NiZn3 (P4/mmm), in the unit cell of NiCu3 by r²SCAN => resistivity times mean free path, ρλ (along c) 6.240 10⁻¹⁶ Ω m²
beta-cristobalite SiO2 (I-42d), +1% (001) biaxial strain by rSCAN => volume 15.1 Å³/atom; vs observed: unstrained SiO2 (P3221): volume = 12.54 Å³/atom (diffraction)
rorisite (CaFCl), pressure: 6 GPa by PBEsol => lattice constant a 3.754 Å, lattice constant c 6.531 Å, density 3.411 g/cm³, mean distance to the nearest neighbour 2.477 Å, shortest distance from Ca to its first shell of neighbours 2.290 Å, longest distance from Ca to its first shell of neighbours 2.290 Å; vs observed: CaFCl (P4/nmm) at ambient pressure: a = 3.89, c = 6.81 Å (X-ray diffraction)
fcc Au, (001) plane strained biaxially by +2%, remaining dimensions unchanged by PBE => density of states within about 0.2 eV of the Fermi level 0.293 states/eV per atom, mean Fermi velocity 13.49 10⁵ m/s, Drude plasma energy (mean over directions) 8.633 eV, Drude plasma energy (in the basal plane) 8.632 eV, Drude plasma energy (along c) 8.635 eV, resistivity times mean free path, ρλ (mean over directions) 8.980 10⁻¹⁶ Ω m²; vs observed: unstrained Au (Fm-3m): plasma energy = 9 eV, plasma energy = 9.03 eV, plasma energy = 8.7 eV
rhombohedral Sb (R-3m), +1% biaxial strain in the (10-10) plane by PBEsol => resistivity times mean free path, ρλ (mean over directions) 67.93 10⁻¹⁶ Ω m², energy relative to the unstrained cell 1.260 meV/atom, mean in-plane stress, positive in tension 0.687 GPa
AlB2-type VB2 (P6/mmm), at 5 GPa by PET-OMAD-S (machine-learned potential) => bulk modulus 283 GPa; vs observed: VB2 (P6/mmm) at ambient pressure: bulk modulus = 322 GPa
WMoC (I-4m2) by PBEsol => phonon-limited resistivity at 300 K 21.6 μΩ cm
TaP (P-6m2) by LDA => density of states within about 0.2 eV of the Fermi level 0.148 states/eV per atom, Drude plasma energy (mean over directions) 2.201 eV, Drude plasma energy (in the basal plane) 1.958 eV, Drude plasma energy (along c) 2.619 eV, resistivity times mean free path, ρλ (mean over directions) 47.87 10⁻¹⁶ Ω m², resistivity times mean free path, ρλ (in the basal plane) 56.27 10⁻¹⁶ Ω m²
rhombohedral Al4C3, uniaxial strain ∥ [0001]: +1.5% by HSE06 => theoretical band gap 2.13 eV; vs observed: unstrained Al4C3 (R-3m): band gap = 2.3 eV (single crystal, optical absorption)
CaCN2 (R-3m), +1.5% (0001) biaxial strain by r²SCAN (remark: without LO-TO splitting) => highest zone-center phonon frequency 2090 cm-1; vs observed: unstrained CaCN2 (R-3m): highest zone-centre phonon = 2031 cm⁻¹ (powder, IR absorption)
rock-salt InTe, pressure: 6 GPa by r²SCAN => electron-phonon coupling constant λ 0.513, electrons' mean free path at 300 K 9.279 nm; vs observed: InTe (cubic rocksalt, Fm-3m) at ambient pressure: electron–phonon coupling constant = 0.63 (by McMillan's formula, specific heat with McMillan formula)
tetragonal ZrO2, +2% (001) biaxial strain by PBEsol => volume 11.5 Å³/atom; vs observed: unstrained ZrO2 (P42/nmc): volume = 11.16 Å³/atom (diffraction)
PtAg3 (Pmmm) by PBEsol => theoretical band gap 0.00 eV
NaIn2 (P63/mmc) by PW91 => density of states within about 0.2 eV of the Fermi level 0.323 states/eV per atom
delafossite CuGaO2 (R-3m), uniaxial strain ∥ [0001]: +2.4% by PBEsol => mean transverse strain -0.695 %
rock-salt CsF (Fm-3m) by r2SCAN+D4 => theoretical band gap 6.17 eV; vs observed: band gap = 10.0 eV